r2SCAN run on BaAlGeH (P3m1), +1% biaxial strain in the (0001) plane finished: theoretical band gap = 0.98 eV
PBEsol run on beta-Mg3As2 (P-3m1) finished: theoretical band gap = 0.88 eV; vs measured: Mg3As2 (cubic, Ia-3): band gap = 2.6 eV
AM05 run on zinc-blende GaSb (remark: doubtful: the gap is so narrow that the bands may be crossed or inverted) finished: theoretical band gap = 0.03 eV; vs measured: band gap = 0.67 eV
HSE06 run on Mg2Si (Fm-3m, no. 225), +1.5% uniaxial deformation along [001] finished: theoretical band gap = 0.55 eV; vs measured: unstrained Mg2Si (antifluorite, Fm-3m): band gap = 0.78 eV
PBE+D4+U run on zinc-blende ZnS (F-43m), +1% uniaxial strain along [110] finished: theoretical band gap = 2.58 eV; vs measured: unstrained ZnS (zincblende, F-43m): band gap = 3.85 eV (19 K, measured value quoted from literature)
PBEsol run on MgCaGe (F-43m, no. 216) finished: theoretical band gap = 0.66 eV
GW (G0W0@PBE) run on Janus SnSSe (P3m1), +2% biaxial strain in the (0001) plane finished: theoretical band gap = 1.06 eV; vs measured: SnSSe (alloy, P-3m1): band gap = 1.59 eV (nanostructure, diffuse reflectance)
PW91 run on ZrHf2CN2 (P3m1, no. 156) finished: theoretical band gap = 0.00 eV
PBE run on MoWNSi (Pmm2, no. 25), lattice parameters set to WMoCSi values finished: theoretical band gap = 0.00 eV
r2SCAN run on B2 MgAg (Pm-3m), +0.8% biaxial strain in the (110) plane finished: theoretical band gap = 0.00 eV; vs measured: unstrained MgAg (Pm-3m): band gap = 0 eV (metallic, no gap)
HSE06@PBE run on BaMg2Sb2 (P-3m1), at 3 GPa finished: theoretical band gap = 1.28 eV
r2SCAN run on WTaC (P3m1, no. 156) finished: theoretical band gap = 0.00 eV
HSE06@PBE run on B3PAsSb (Imm2) finished: theoretical band gap = 1.18 eV
HSE06 run on ZnBeS2 (P-4m2, no. 115), -2.4% uniaxial deformation along [001] finished: theoretical band gap = 4.07 eV
revPBE+SOC run on In4Sr (I4/mmm, no. 139) finished: theoretical band gap = 0.00 eV
HSE06@PBE run on zinc-blende ZnSe (F-43m), -0.8% biaxial strain in the (001) plane finished: theoretical band gap = 2.40 eV; vs measured: ZnSe (F-43m): band gap = 2.7 eV (p-type)
LDA run on zircon-type VLuO4 (I41/amd, no. 141), 3 GPa finished: theoretical band gap = 2.97 eV; vs measured: VLuO4 (I41/amd): optical gap = 3.76 eV (at an unstated temperature, by optical absorption, on a single crystal)
PBE run on PdLi (P-6m2, no. 187) finished: theoretical band gap = 0.00 eV
PBEsol run on cubic AlSb, -1.5% uniaxial deformation along [001] finished: theoretical band gap = 0.99 eV; vs measured: unstrained AlSb (sphalerite, F-43m): band gap = 1.6 eV (298 K)
HSE06@PBE run on B3 ZnO finished: theoretical band gap = 2.44 eV; vs measured: band gap = 3.27 eV (zinc blende)
GW (G0W0@PBE) run on RbO3Cl (R3m, no. 160) finished: theoretical band gap = 8.68 eV
r2SCAN run on 3C-SiC (F-43m, no. 216), shear strain of +5.4% between the [001] and [110] directions finished: theoretical band gap = 1.36 eV; vs measured: unstrained SiC (3C, F-43m): band gap = 2.2 eV (298 K)
r2SCAN run on rhombohedral Al4C3 (R-3m), at 15 GPa finished: theoretical band gap = 1.65 eV; vs measured: Al4C3 (R-3m) at ambient pressure: band gap = 3.0 eV (approximate value)
PBE run on MoP (P-6m2), -0.5% uniaxial strain along [11-20] finished: theoretical band gap = 0.00 eV; vs measured: unstrained MoP (P-6m2): band gap = 0 eV (a metal, no gap)
LDA run on PbSnTe2 (P4/mmm, no. 123) finished: theoretical band gap = 0.00 eV
PBEsol run on AuCu3-type Bi3La finished: theoretical band gap = 0.00 eV
GW (G0W0@PBE) run on zinc-blende GaAs (F-43m, no. 216), under biaxial strain of +1.5% in the (001) plane finished: theoretical band gap = 1.09 eV; vs measured: unstrained GaAs (F-43m): band gap = 1.43 eV (bulk)
GW (G0W0@LDA) run on Na2Te (Fm-3m), at 2 GPa finished: theoretical band gap = 3.62 eV
HSE06 run on SnKP (P63mc, no. 186) finished: theoretical band gap = 1.54 eV
GW (G0W0@PBEsol) run on zinc-blende AlAs (F-43m, no. 216), -3.6% uniaxial deformation along [110] finished: theoretical band gap = 1.64 eV; vs measured: unstrained AlAs (zincblende, F-43m): band gap = 2.15 eV (298 K)
vdW-DF-C09 run on Sr2GaTaO6 (I4/m) finished: theoretical band gap = 4.10 eV
B3PW91 run on BN (F-43m, no. 216), 4 GPa finished: theoretical band gap = 6.35 eV; vs measured: BN (cubic, F-43m) at ambient pressure: band gap = 6.4 eV